DFT results

Crystal & Space group & System & Functional & Remark & Result & experiment \\
\hline
Sn2Si6C7Ge & #156 & - & DFT-PBEsol & - & lattice constant a 3.257 Å; lattice constant c 22.13 Å; density 4.595 g/cm³; mean distance to the nearest neighbour 1.948 Å & - \\
wurtzite MgTe & #186 & hexagonal wurtzite as starting point & DFT-PBEsol & - & computed band gap 2.39 eV & band gap 3.49 eV (β, wurtzite, direct) \\
indium gallium aluminum antimonide (InGaAl2Sb4) & #38 & - & PBE+D3 & doubtful: it includes the strain energy of another functional's geometry & energy of formation -0.13 eV per atom & - \\
alpha-Zr & P63/mmc & - & TPSS & - & volume 23.0 Å³ per atom & volume 23.28 Å³/atom (diffraction) \\
PtCd2 intermetallic & #225 & at the lattice parameters of PtGa2 & DFT-PBE & - & mean distance to the nearest neighbour 2.602 Å; mean distance from the Cd site to its 4 nearest neighbours 2.602 Å & - \\
TaSTe & P-6m2 & on the lattice of ReSTe & PBE+D3(BJ) & - & density of states within about 0.2 eV of the Fermi level 0.934 states/eV per atom & - \\
barium copper telluride (Ba2CuTe3) & #174 & - & DFT-PBEsol & - & volume 47.1 Å³ per atom & - \\
LaSbN2Br2 & Pmm2 & - & DFT-PBEsol & doubtful & density of states within about 0.2 eV of the Fermi level 0.257 states/eV per atom & - \\
palladium nickel arsenide (PdNiAs) & #189 & - & DFT-PBE & - & computed band gap 0.00 eV & - \\
perovskite CdSnO3 & - & - & DFT-r2SCAN & - & computed smallest direct gap 1.560 eV & band gap 3.0 eV (powder) \\
HfPbSi4N8 & #6 & - & DFT-PBE & - & computed smallest direct gap 1.090 eV & - \\
Th2Si & I4/mcm & - & r2SCAN+SOC & - & density of states within about 0.2 eV of the Fermi level 0.662 states/eV per atom & - \\
BAs & #42 & - & rev-vdW-DF2 & - & volume 18.8 Å³ per atom & BAs (F-43m): volume 13.63 Å³/atom (diffraction) \\
RuSe2 & Pa-3 & - & PBE+D3(BJ) & - & volume 17.4 Å³ per atom & volume 17.42 Å³/atom (diffraction) \\
gallium aluminum antimonide (GaAlSb2) & #12 & -1% equibiaxial strain in (001) & PET-OMAD-S (machine-learned potential) & - & energy relative to the unstrained cell 1.103 meV/atom; mean in-plane stress, positive in tension -0.784 GPa & - \\
gallium aluminum nitride (Ga3AlN4) & #215 & +2% equibiaxial strain in (001) & r2SCAN+D3(BJ) & - & computed band gap 2.62 eV & Al0.25Ga0.75N (alloy, amorphous): optical gap 4.1 eV (film, from transmission cutoff near 300 nm, UV-visible transmission) \\
GeBi2Te4 & #160 & -1.5% equibiaxial strain in (0001) & rVV10 & - & energy relative to the unstrained cell 3.064 meV/atom; mean in-plane stress, positive in tension -0.973 GPa & - \\
4H-Ge & - & (10-10) plane strained biaxially by +3%, remaining dimensions unchanged & DFT-PBEsol & doubtful: the k-mesh, or the interpolation on it, may be too coarse & lowest optical phonon at the zone centre (negative if imaginary) 47.51 cm⁻¹ & - \\
KBa4Sb3O & I4/mcm & +2% uniaxial strain along [001] & PW91 & - & computed smallest direct gap 1.137 eV & - \\
TaSbSe5 & #107 & - & DFT (LDA) & - & density of states within about 0.2 eV of the Fermi level 0.436 states/eV per atom & - \\
antifluorite Mg2Ge & - & - & DFT-PBE & - & volume 22.0 Å³ per atom & - \\
BaY2Zr intermetallic & #187 & - & DFT-PBE & - & volume 34.2 Å³ per atom & - \\
w-BN & - & - & DFT-r2SCAN & without LO-TO splitting & top optical phonon 1145 cm⁻¹ & BN (hexagonal, AA' stacking, P63/mmc): highest zone-centre phonon 1367 cm⁻¹ (infrared spectroscopy) \\
silver manganese nickel oxide (Ag2MnNiO4) & #15 & - & DFT-r2SCAN & - & largest spin moment on one atom 3.720 μB & - \\
tin oxide (SnO2) & - & 2D slab & rev-vdW-DF2 & - & electron affinity 6.06 eV & - \\
Cs2PdI6 & Fm-3m & - & r2SCAN+D3(BJ) & without LO-TO splitting & top optical phonon 198 cm⁻¹ & - \\
zirconium vanadium nitride (Zr3VN4) & #221 & +1% equibiaxial strain in (001) & PW91 & - & density of states within about 0.4 eV of the Fermi level 0.282 states/eV per atom; largest spin moment on one atom 1.878 μB & - \\
Ge5SSe4 & #166 & - & DFT-PBE & - & computed band gap 0.00 eV & - \\
potassium iodide (KI) & #63 & - & DFT-r2SCAN & - & computed smallest direct gap 4.353 eV & KI (Fm-3m): optical gap 5.8 eV (lowest absorption peak) \\
orthorhombic ZnSiN2 & - & ε_[100] = +0.75%, uniaxial & DFT-PBEsol & - & mean electron mass 0.33 electron masses & - \\
NbCo2Pt intermetallic & #123 & ε_[110] = +1%, uniaxial & PET-OMat-S (machine-learned potential) & - & energy relative to the unstrained cell 1.314 meV/atom; uniaxial stress, positive in tension 3.128 GPa & - \\
praseodymium zinc carbide (Pr3ZnC) & #221 & - & DFT-PBE & - & volume 24.7 Å³ per atom & - \\